{"formula": "Ti8CN3", "sg": "P2/m", "case": "at 12 GPa", "xc": "GGA-PBE", "N(E) within ~0.4 eV of E_F [states/eV per atom]": 0.520}
{"formula": "W3ReSe8 (tungsten rhenium selenide)", "sg": "P-6m2", "case": "at 4.5 GPa", "xc": "GFN1-xTB (tight binding)", "N(E) within ~0.4 eV of E_F [states/eV per atom]": 0.280}
{"formula": "CoNiO2 (cobalt nickel oxide)", "sg": "P2/m", "xc": "GGA-PBEsol", "largest on-site spin moment [μB]": 2.294}
{"formula": "Si3C2", "sg": "Imm2", "xc": "GFN1-xTB (tight binding)", "atomic volume [A^3/atom]": 13}
{"formula": "GeBi2Te4", "case": "2D form", "xc": "GGA-PBEsol", "remark": "doubtful", "VBM depth below vacuum [eV]": 4.6}
{"formula": "Al6N5Sb", "sg": "P3m1", "xc": "GGA-PBEsol", "calculated E_gap [eV]": 0.0}
{"formula": "VNbS4 (vanadium niobium sulfide)", "sg": "P-6m2", "case": "-2.4% biaxial strain in the (0001) plane", "xc": "LDA", "N(E) within ~0.2 eV of E_F [states/eV per atom]": 0.920, "degree of spin polarisation around E_F [%]": -5.37, "largest on-site spin moment [μB]": 0.219}
{"formula": "Cu3Al2S6", "sg": "R3", "xc": "SevenNet-l3i5 (machine-learned potential)", "elastic tensor component C44 [GPa]": 15.15, "ν_H": 0.330, "polycrystalline longitudinal sound velocity [km s⁻¹]": 4.551, "shear sound speed (polycrystalline) [km s⁻¹]": 2.294, "elastic Debye temperature θ_D [K]": 283.7}
{"formula": "cubic strontium hafnium oxide", "case": "at 8 GPa", "xc": "GGA-PBE", "lattice parameter along the a axis [angstrom]": 4.078, "mass density [g/cm^3]": 7.693, "average nearest-neighbour interatomic distance [angstrom]": 2.208, "shortest bond length from Hf to its first coordination sphere [angstrom]": 2.039, "d_max from Hf to its first coordination shell [angstrom]": 2.039, "change in cell volume [%]": -4.354, "expt.": "SrHfO3 (E2_1 (perovskite type), Pm-3m) at ambient pressure: a = 4.08 Å; SrHfO3 (perovskite) at ambient pressure: density = 7.74 g/cm³ (from unit-cell volume)"}
{"formula": "Ti2Mo5CrN8", "sg": "P3m1", "xc": "PET-OMat-S (machine-learned potential)", "formation energy per atom [eV/atom]": -0.7}
{"formula": "rock-salt PbTe", "sg": "Fm-3m", "xc": "GGA-PBE", "remark": "without LO-TO splitting", "highest Γ-point phonon frequency [1/cm]": 27, "expt.": "highest zone-centre phonon = 31.46 cm⁻¹ (rocksalt, 296 K, inelastic neutron scattering)"}
{"formula": "Li2SrNb2O7", "sg": "I4/mmm", "xc": "GLLB-SC", "calculated minimum direct band gap [eV]": 4.161}
{"formula": "Ge2N2O", "sg": "Cmc21", "xc": "GGA-PBE", "lattice parameter along the a axis [angstrom]": 9.462, "b lattice parameter [angstrom]": 5.852, "length of lattice vector c [angstrom]": 5.194, "mass density [g/cm^3]": 4.372, "average nearest-neighbour interatomic distance [angstrom]": 1.817, "shortest bond length from O to its first coordination sphere [angstrom]": 1.794, "expt.": "a = 9.312, b = 5.755, c = 5.105 Å (time-of-flight neutron diffraction, on the paper's own axes)"}
{"formula": "ZrTaNbN3 (zirconium tantalum niobium nitride)", "sg": "Imm2", "case": "+2.4% biaxial strain in the (001) plane", "xc": "r²SCAN", "lattice parameter along the a axis [angstrom]": 3.221, "b lattice parameter [angstrom]": 4.548, "length of lattice vector c [angstrom]": 9.355, "mass density [g/cm^3]": 9.864, "average nearest-neighbour interatomic distance [angstrom]": 2.217, "shortest bond length from N to its first coordination sphere [angstrom]": 2.173}
{"formula": "RuNbS4", "case": "sheet", "xc": "GGA-PBE", "N(E) within ~0.2 eV of E_F [states/eV per atom]": 0.323}
{"formula": "AgAuMn2F6 (silver gold manganese fluoride)", "sg": "P-1", "xc": "PBE+U", "net spin moment [μB/atom]": 0.0}
{"formula": "ordered W0.5Mo0.5Te2", "sg": "P-3m1", "case": "+1.6% biaxial strain in the (0001) plane", "xc": "GGA-PBEsol", "hole conductivity effective mass (directional harmonic mean) [m_e]": 1.184}
{"formula": "ordered Si0.5Ge2.5N4", "sg": "Pm", "case": "+3% biaxial strain in the (001) plane", "xc": "r²SCAN", "average in-plane normal stress (+ tensile, − compressive) [GPa]": 10.77}
{"formula": "CsRb3Co2O5", "sg": "C2/c", "xc": "r²SCAN", "net spin moment [μB/atom]": 0.0}
{"formula": "Mg3MnO4", "sg": "C2/m", "case": "+1.5% uniaxial strain along [001]", "xc": "GGA-PBEsol", "atomic volume [A^3/atom]": 10}
{"formula": "CrAsS4", "case": "2D form, +0.75% biaxial strain in its plane", "xc": "SCAN", "remark": "not the ground state", "largest on-site spin moment [μB]": 2.916}
{"formula": "intermetallic Co2IrAg", "sg": "Pmm2", "xc": "LDA", "net spin moment [μB/atom]": 0.9}
{"formula": "KLiTa2O6", "sg": "R32", "xc": "HSE06@PBE", "calculated minimum direct band gap [eV]": 4.391}
{"formula": "intermetallic Fe2IrPtNi4", "sg": "Pmm2", "xc": "optB88-vdW", "net spin moment [μB/atom]": 1.1}
{"formula": "Sc2InN3 (scandium indium nitride)", "sg": "Immm", "case": "-2.4% biaxial strain in the (001) plane", "xc": "GGA-PBEsol", "lowest zone-centre optic mode frequency (negative when imaginary) [1/cm]": 135.1, "average high-frequency dielectric constant": 9.473, "n_∞ (orientational average)": 3.078}
{"formula": "Li2Mn3GaO8 (lithium manganese gallium oxide)", "sg": "R-3m", "case": "at 16 GPa", "xc": "GGA-PBEsol", "atomic volume [A^3/atom]": 9}
{"formula": "Na2MnFeF6 (sodium manganese iron fluoride)", "sg": "C2/m", "xc": "GGA-PBEsol", "remark": "not the ground state", "net spin moment [μB/atom]": 0.9}
{"formula": "gamma-Ge3N4", "sg": "Fd-3m", "xc": "r²SCAN", "remark": "doubtful", "ΔE relative to P31c [meV atom⁻¹]": 99.66}
{"formula": "SnTiO2Se", "sg": "Pmm2", "case": "at 15 GPa", "xc": "LAK", "calculated E_gap [eV]": 0.0}
{"formula": "ScNbTe3 (scandium niobium telluride)", "sg": "R-3", "xc": "PET-OMAD-S (machine-learned potential)", "atomic volume [A^3/atom]": 26}
{"formula": "ordered AlP0.6As0.4", "sg": "R3m", "case": "+2% uniaxial strain along [0001]", "xc": "GGA-PBE", "atomic volume [A^3/atom]": 22}
{"formula": "Ca2ZnN2", "sg": "I4/mmm", "case": "-1.2% uniaxial strain along [110]", "xc": "GGA-PBE", "atomic volume [A^3/atom]": 16, "expt.": "unstrained Ca2ZnN2 (I4/mmm): volume = 16.26 Å³/atom (diffraction)"}